Compound & Space group & Case & Method & Remark & Result & experiment \\
\hline
In$_4$P$_3$As & Amm2, #38 & - & GFN1-xTB (tight binding) & - & mean atomic volume 26.9 Å^3/atom & - \\
YTe$_2$I$_2$ & - & two-dimensional (2D) nanosheet & DFT (r2SCAN) & without LO-TO splitting & maximum zone-center phonon frequency (no LO-TO splitting) 233 cm-1 & - \\
GaAl$_3$NSb$_3$ & Cm, #8 & - & DFT (PBE) & - & heat of formation -0.14 eV atom⁻¹ & - \\
Ni & Fm-3m & - & DFT (r2SCAN) & - & elastic stiffness coefficient c$_{12}$ 181.5 GPa; elastic stiffness coefficient c$_{44}$ 146.1 GPa; highest spin magnetic moment among all atomic sites 0.722 μB; Voigt-Reuss-Hill Poisson ratio ν$_{VRH}$ 0.296; polycrystalline longitudinal sound velocity 6.307 km s⁻¹; transverse acoustic velocity v$_T$ in polycrystalline form 3.395 km s⁻¹ & C12 = 147.3 GPa (single crystal, 293 K, adiabatic), C44 = 124.7 GPa (cubic, single crystal, 298 K), ordered moment = 0.6 μB (fcc, for Ni, 0 K, neutron diffraction), Poisson's ratio = 0.3 (fcc, 298 K), longitudinal speed of sound = 6.04 km/s (polycrystal, 295 K), transverse speed of sound = 3000 m/s (298 K) \\
PbGe$_3$ & P$\bar{6}$m2, #187 & - & PET-OMat-S (machine-learned potential) & - & mean atomic volume 28.5 Å^3/atom & - \\
Ca$_2$CoWS$_6$ & Fm$\bar{3}$m, #225 & pressure: 8 GPa & DFT (PBE) & - & net spin moment 0.09 μB per atom & - \\
NbW$_3$S$_8$ & Pmm2, #25 & - & GFN1-xTB (tight binding) & - & mean atomic volume 16.9 Å^3/atom & - \\
CsSnClIBr & P4/mmm & +1.2% uniaxial strain along [100] & PET-OMAD-S (machine-learned potential) & - & mean atomic volume 39.4 Å^3/atom & - \\
Mn$_3$CuAu$_2$Sn$_2$ & Amm2, #38 & [100] axis strained uniaxially by +1% & vdW-DF-C09 & - & net spin moment 1.20 μB per atom & - \\
SnZnO2 & P4/nmm & - & rev-vdW-DF2 & - & mean atomic volume 15.1 Å^3/atom & - \\
BaSrRuO$_4$ & I4mm, #107 & -1.5% isotropic strain within the (001) plane & SevenNet-0 (machine-learned potential) & - & strain energy per atom 3.030 meV atom⁻¹; average in-plane stress (tensile positive) -2.260 GPa & - \\
In$_3$V$_3$N$_8$ & P$\bar{6}$, #174 & -1.6% isotropic strain within the (0001) plane & PET-OMat-S+D3(BJ) (machine-learned potential) & - & strain energy per atom 4.191 meV atom⁻¹; average in-plane stress (tensile positive) -2.888 GPa & - \\
TaW6Mo & R-3m & - & EAM (force field) & - & Voigt–Reuss–Hill shear modulus 139.7 GPa; E$_{VRH}$ 360.5 GPa; elastic stiffness coefficient c$_{11}$ 474.3 GPa; elastic stiffness coefficient c$_{12}$ 194.2 GPa; elastic stiffness coefficient c$_{13}$ 190.3 GPa; elastic stiffness coefficient c$_{33}$ 478.3 GPa & - \\
B20 ruthenium monosilicide & - & - & DFT (PBE) & - & frequency of the lowest Γ-point optical mode (negative values denote imaginary frequencies) 158.4 cm-1 & - \\
ScSbGe$_2$Te$_2$ & P4mm, #99 & (001)-plane biaxial strain: +1%, cell clamped out of plane & DFT (PBEsol) & - & average nearest-neighbor distance 2.915 Å; shortest Ge–X distance (X in the first shell) 2.795 Å; d$_{max}$ from Ge to its first coordination shell 2.959 Å & - \\
monoclinic HfO2 & P21/c & +1.5% uniaxial strain along [100] & HSE06@PBE & - & calculated direct band gap 5.808 eV & unstrained HfO2 (monoclinic, P21/c): smallest direct gap = 5.61 eV (powder, 300 K, diffuse reflectance) \\
Ga$_2$AlPAs$_2$ & Pm, #6 & -1% isotropic strain within the (001) plane & DFT (PBEsol) & - & mean atomic volume 21.6 Å^3/atom & - \\
Al$_5$P$_2$As$_3$ & R3m, #160 & - & r2SCAN+rVV10 & - & electron effective mass 0.32 m_0 & - \\
CoNiAl$_2$ & P2/m, #10 & -1.5% isotropic strain within the (010) plane & WC & - & DOS within ~0.2 eV of E$_F$ 0.708 states/eV per atom; mean magnitude of the group velocity on the Fermi surface 3.466 10⁵ m/s; spin polarisation of the electronic states near the Fermi level -23.76 %; highest spin magnetic moment among all atomic sites 0.487 μB & - \\
TiAl3 & Pmm2 & - & DFT (r2SCAN) & - & heat of formation -0.27 eV atom⁻¹ & TiAl3 (I4/mmm): formation enthalpy = -34 kcal/mol \\
cadmium gallate spinel & - & - & LAK & - & calculated direct band gap 2.654 eV & band gap = 3.5 eV (powder, diffuse reflectance) \\
Al$_3$P$_2$As & P3m1, #156 & - & MS2 & - & mean atomic volume 21.3 Å^3/atom & - \\
AlIn$_4$GaTe$_3$Se$_3$ & - & two-dimensional (2D) nanosheet, ε$_{biax}$ = +0.75% in plane & DFT (PBE) & - & calculated VBM–CBM gap 1.36 eV & - \\
zinc-blende AlAs & F-43m & -3% uniaxial strain along [111], other dimensions held & WC & - & calculated VBM–CBM gap 1.15 eV & unstrained AlAs (cubic, F-43m): band gap = 2.16 eV (indirect) \\